Computed values

crystal, symmetry, case, functional, remark, result, experiment
Li2TlGaTe4, "I-4, tetragonal", under uniaxial strain of +1% in the [001] direction, r2SCAN, -, mean transverse normal strain -0.404 %, -
L10 TiAl, -, under uniaxial strain of -3% in the [001] direction, r²SCAN+rVV10, -, average volume per atom 15.8 A^3/atom, -
Li2SiS3, Imm2, -, PET-MAD-S 1.6 (machine-learned potential), -, ΔHf -1.21 eV atom⁻¹, -
In3Al3PN5, P3m1, -, r2SCAN, -, average volume per atom 14.2 A^3/atom, -
NiAuTe, "P4/nmm, tetragonal", -, HSE06, -, softest optical mode frequency at q = 0 (negative if unstable) 38.79 cm⁻¹, -
TiSe3, "P2_1/m, monoclinic", -, rVV10, -, average volume per atom 22.5 A^3/atom, -
AgF, "P6_3/mmc, hexagonal", +1.2% (0001) biaxial strain, PET-OMat-S (machine-learned potential), -, average volume per atom 15.3 A^3/atom, unstrained AgF (Fm-3m): volume = 14.89 Å³/atom (diffraction)
PrAuSn, "P6_3mc, hexagonal", using the PrAuGe cell parameters, PBEsol+U, "doubtful: the run may have ended in a false, metastable or unconverged electronic or spin state", net spin moment 0.75 Bohr magnetons per atom, -
Mg2CdSn2Te5, "R3m, rhombohedral", -, r2SCAN, -, crystallographic density Dx 4.517 g/cc; average distance from each atom to its closest neighbor 2.873 Å; unit cell dimension a 4.580 Å; c-axis length 62.94 Å; mean distance between the tin site and the 4 closest atoms 3.123 Å, -
NaGdSe2, "R-3m, rhombohedral", -, HSE06, -, softest optical mode frequency at q = 0 (negative if unstable) 105.5 cm⁻¹, -
ZrSb2, P4/nmm, -, PBEsol, -, "near-Fermi-level density of states (DOS, window half-width ≈ 0.2 eV) 0.406 states/eV per atom; polarization-averaged intraband plasma energy 4.110 eV; intraband plasma frequency ωp (E ∥ ab) 4.779 eV; ωp ∥ c 2.235 eV; directionally averaged resistivity–mean free path product 18.23 10⁻¹⁶ Ω m²; in-plane ρλ product 13.74 10⁻¹⁶ Ω m²", -
MgPdZn2, P4/mmm, -, HISS, -, "near-Fermi-level density of states (DOS, window half-width ≈ 0.2 eV) 0.240 states/eV per atom; average electron speed at the Fermi level 12.88 10⁵ m/s", -
Ti3HfAl2C2, P3m1, -, WC, -, ΔHf -0.76 eV atom⁻¹, -
InGa6N4Sb3, "Cm, monoclinic", -, PBEsol, -, average volume per atom 18.0 A^3/atom, -
Sn6SSe3Te2, "Pmm2, orthorhombic", -, PBEsol, without LO-TO splitting, highest-frequency Γ mode without LO–TO splitting 182 cm⁻¹, -
Lu2AsBi, R-3m, -, revTPSS, -, calculated energy gap 0.00 eV, -
ordered Cd0.5Hg0.25Zn0.25Te, "P3m1, trigonal", -, PBEsol, -, calculated minimum direct band gap 0.244 eV, -
YZrAl, "P4/nmm, tetragonal", -, WC, -, "near-Fermi-level density of states (DOS, window half-width ≈ 0.2 eV) 1.112 states/eV per atom", -
HfSn2S6, "R-3, rhombohedral", at 1 GPa, HSE06+D3(BJ), -, average volume per atom 21.3 A^3/atom, -
CaPdRuSi2, "I-4m2, tetragonal", -, r2SCAN, -, unit cell dimension a 4.091 Å; c-axis length 10.09 Å; crystallographic density Dx 5.972 g/cc; average distance from each atom to its closest neighbor 2.553 Å, -
SrIrRh, "Imma, orthorhombic", -, WC, -, "near-Fermi-level density of states (DOS, window half-width ≈ 0.2 eV) 1.046 states/eV per atom", -
ScB3N4, "Pm, monoclinic", -, LDA, -, calculated minimum direct band gap 0.824 eV, -
Ca4LaB3O10, "Cm, monoclinic", at 2.5 GPa, r2SCAN, without LO-TO splitting, highest-frequency Γ mode without LO–TO splitting 1355 cm⁻¹, -
ordered AlP0.6As0.4, "R3m, rhombohedral", -, r²SCAN-L, -, hole effective mass mh* harmonically averaged over directions 0.346 m_e, -
Sn3S2Se4, "P3m1, trigonal", -, DD-RSH-CAM, -, calculated energy gap 1.49 eV, -
Mg2Cd4SeTe5, "P3m1, trigonal", -, PET-MAD-S 1.6 (machine-learned potential), -, bulk elastic modulus 38 GPa, -
TaTi3CN3, P-6m2, -, HSE06, doubtful, "near-Fermi-level density of states (DOS, window half-width ≈ 0.2 eV) 0.385 states/eV per atom", -
ordered Cd0.4Mg0.4Zn0.2Se, "R3m, rhombohedral", -, PBEsol, -, average volume per atom 26.2 A^3/atom, -
ordered HgSe0.25S0.75, "Amm2, orthorhombic", -, HSE06, -, ΔHf -0.21 eV atom⁻¹, -
CrN, "I4/mmm, tetragonal", -, SCAN+rVV10, doubtful: so small a gap may close between the k-points, calculated energy gap 0.07 eV, -
GaAlP2, P2/m, -, PET-OMAD-S (machine-learned potential), -, modulus of rigidity (Hill average) 39.00 GPa; Hill Young's modulus EH 99.51 GPa; isotropic Poisson ratio (VRH) 0.276; empirical Vickers hardness estimate 5.890 GPa; aggregate compressional wave velocity VP 6.269 km/s; isotropic aggregate VS 3.489 km/s, -
Cs4TlCl5, "I4, tetragonal", under uniaxial strain of -2.4% in the [100] direction, r2SCAN, -, calculated minimum direct band gap 4.675 eV, -